Simulation summary

compound	symmetry	system	theory	result	expt.
NiAs-type barium oxide	-	-	r2SCAN	G_VRH 29.88 GPa; polycrystalline Young's modulus (Hill) 79.17 GPa; elastic modulus C11 115.3 GPa; elastic modulus C12 66.45 GPa; elastic modulus C13 36.16 GPa	BaO (Fm-3m): shear modulus 35.4 GPa
monoclinic ordered Sn0.5Ge0.5O	Pc	biaxially strained by -0.5% in the (010) plane	rev-vdW-DF2	volume 17.7 Å^3/atom	-
monoclinic Ta4Mo3	C2/m	biaxially strained by -0.5% in the (001) plane	PBEsol	volume 16.4 Å^3/atom	-
tetragonal Li3MgTl4	P-4m2	-	r2SCAN	volume 23.0 Å^3/atom	-
orthorhombic CaHg3STe3	Amm2	-	N12	enthalpy of formation -0.31 eV/atom	-
CoNi3Cu4	Cmm2	-	r2SCAN	lattice parameter a 4.987 Å; cell length b 7.072 Å; length of lattice vector c 4.994 Å; mass density 9.225 g/cm^3; average nearest-neighbor distance ⟨d_NN⟩ 2.461 Å	-
monoclinic C3H6NSb	C2/c	at a pressure of 4 GPa	DD-RSH-CAM	calculated VBM–CBM gap 5.06 eV	-
orthorhombic ordered Sr2Cu3Al0.5Ga0.5	Fmm2	-	r2SCAN	average DOS within approximately ±0.4 eV of the Fermi level 0.539 states/eV per atom	-